DFT results

| Compound | Symmetry | Case | experiment | Functional | Remark | Result |
|---|---|---|---|---|---|---|
| Li2ScInO4 | I-4m2 | - | - | r²SCAN | without LO-TO splitting | top optical phonon 589 cm⁻¹ |
| Ti-Ta-Co compound TiTaCo₆ | P4/mmm | - | - | r²SCAN | - | density of states within about 0.2 eV of the Fermi level 0.759 states/eV per atom |
| Li2PbSi | P63/mmc | at 2 GPa | - | PBEsol | - | volume 20.5 Å³ per atom |
| WSeS | P-6m2 | - | WSeS (P3m1): optical gap 1.9 eV (film, 1 layer, 0 K, photoluminescence) | GFN1-xTB (tight binding) | - | theoretical band gap 0.96 eV |
| ordered Mg₀.₄Zn₀.₆S | R3m | (0001) biaxial strain, ε = +3% | - | PET-MAD-S 1.6+D3(BJ) (machine-learned potential) | - | energy relative to the unstrained cell 14.18 meV/atom; mean in-plane stress, positive in tension 3.630 GPa |
| RbSrClI₂ | P4/mmm | under 4 GPa | - | MACE-MPA-0+D3(BJ) (machine-learned potential) | - | volume 38.7 Å³ per atom |
| SnZnO₂ (tin zinc oxide) | P2₁/m | - | - | PBEsol+D3(BJ) | without LO-TO splitting | top optical phonon 573 cm⁻¹ |
| Ba-Hf-Ni-Al compound BaHfNi₄Al₆ | P6/mmm | uniaxial ε_[11̄00] = -3%, ε⊥ = 0 | - | PBEsol | - | density of states within about 0.4 eV of the Fermi level 0.551 states/eV per atom; energy relative to the unstrained cell 7.705 meV/atom; uniaxial stress, positive in tension -5.600 GPa |
| titanium trisulfide (TiS₃) | P2₁/m | under biaxial strain of +1.5% in the (001) plane, other dimensions fixed | unstrained TiS3 (P21/m): hole mass 0.37 m_e (along a, nano-ARPES) | GFN1-xTB (tight binding) | doubtful | hole mass (harmonic mean over directions) 1.213 m_e; energy relative to the unstrained cell 3.977 meV/atom; mean in-plane stress, positive in tension 2.505 GPa |
| ordered In₀.₈Ga₀.₂P₀.₄As₀.₆ | R3m | - | - | PBEsol | - | volume 26.0 Å³ per atom |
| silica (SiO₂) | Pccn | (100) biaxial strain, ε = +0.8% | unstrained SiO2 (amorphous, fused silica): band gap 9.0 eV (298 K) | PBEsol | - | theoretical band gap 5.54 eV |
| rhombohedral KNbO3 | R3m | +0.8% biaxial strain in the (0001) plane | - | HSE06@PBE | - | theoretical band gap 4.33 eV |
| ordered MoS₁.₅Se₀.₅ | P3m1 | +1% [11̄00] uniaxial strain | - | MACE-MPA-0+D3(BJ) (machine-learned potential) | - | energy relative to the unstrained cell 1.420 meV/atom; uniaxial stress, positive in tension 2.484 GPa |
| MgCu2-type ZrFe₂ | - | - | volume 14.83 Å³/atom (diffraction) | PBEsol | - | volume 13.9 Å³ per atom |
| Cu₂V₄O₁₁ (copper vanadium oxide) | C2/m | - | - | r²SCAN | - | net moment 0.00 μB per atom |
| PNbS₄ | I4̄ | under biaxial strain of +2% in the (001) plane, other dimensions fixed | - | SevenNet-l3i5 (machine-learned potential) | - | energy relative to the unstrained cell 1.403 meV/atom; mean in-plane stress, positive in tension 0.369 GPa |
| Pb₂BiNbO₆ (lead bismuth niobium oxide) | P4/mmm | - | - | r²SCAN | - | density of states within about 0.2 eV of the Fermi level 0.196 states/eV per atom |
| TaNbO₅ (tantalum niobium oxide) | I4mm | - | - | PBEsol | - | lattice constant a 5.239 Å; lattice constant c 9.597 Å; density 4.462 g/cm³; mean distance to the nearest neighbour 1.903 Å |
| Nb-Ni compound NbNi₃ | Pm3̄m | under 7.5 GPa | - | PBE | - | net moment 0.19 μB per atom |
| ordered Sc₀.₆In₀.₄N | I4/mmm | (001) biaxial strain, ε = +1.5% | - | PET-MAD-S 1.6 (machine-learned potential) | - | volume 12.0 Å³ per atom |
| CdCoO₂ (cadmium cobalt oxide) | Pmc2₁ | AFM stacking of FM (001) layers | - | PBE+U | doubtful: it includes the strain energy of another functional's geometry | energy relative to the ferromagnetic start -27.88 meV per Co atom |
| ordered AlP₀.₂₅As₀.₇₅ | P4̄3m | - | - | optB88-vdW | without LO-TO splitting | top optical phonon 390 cm⁻¹ |
| Ni-Au compound Ni₃Au | Imm2 | under biaxial strain of +1.5% in the (010) plane, other dimensions fixed | unstrained Ni0.75Au0.25 (alloy, Fm-3m): saturation moment per atom 0.32 μB (quenched solid solution, from saturation magnetisation extrapolated to 0 K) | PBEsol | - | net moment 0.41 μB per atom |
| In2GeSiO7 | Cm | +2.4% biaxial strain in the (001) plane | - | MACE-MPA-0 (machine-learned potential) | - | energy relative to the unstrained cell 7.509 meV/atom; mean in-plane stress, positive in tension 3.854 GPa |